With GGA-PBEsol, we obtain for TiCr3 [Immm, orthorhombic] a lowest optical phonon at the zone centre (negative if imaginary) of 218.3 cm⁻¹.

With BEEF-vdW, we obtain for TlHfS2Cl [P2_1/m, monoclinic] a volume of 27.8 Å³/atom.

With GGA-PBEsol, we obtain for BaMgSi [Pnma, orthorhombic] a shear modulus (Hill average) of 25.57 GPa, a Young's modulus (Hill average) of 62.78 GPa, a Poisson's ratio (Hill average) of 0.228, a longitudinal speed of sound in a polycrystal of 4.287 km/s, a transverse speed of sound in a polycrystal of 2.546 km/s and an elastic Debye temperature of 281.1 K.

With rev-vdW-DF2, we obtain for InGaS2 [R3m] a bulk modulus of 30 GPa.

With GGA-PBEsol, we obtain for β-W-type Nb3In (-0.5% isotropic strain within the (110) plane) a density of states within about 0.2 eV of the Fermi level of 1.506 states/eV per atom, an energy relative to the unstrained cell of -0.690 meV/atom and a mean in-plane stress, positive in tension of 0.387 GPa.

Calculations on SrCaMn4Ge4 [Cmmm, orthorhombic] with PET-OMat-S (machine-learned potential) yield a volume of 18.2 Å³/atom.

With PET-OMAD-S (machine-learned potential), we obtain for Sc5YN6 [P-3m1, trigonal] a bulk modulus of 195 GPa.

When unstrained CuNbO3 (C2/m) is measured, the smallest direct gap is 2.09 eV (powder, diffuse reflectance). Calculations on CuNbO3 [C2/m] (-1% biaxial strain in the (001) plane) with GW (G0W0@r2SCAN) yield a calculated smallest direct gap of 2.483 eV.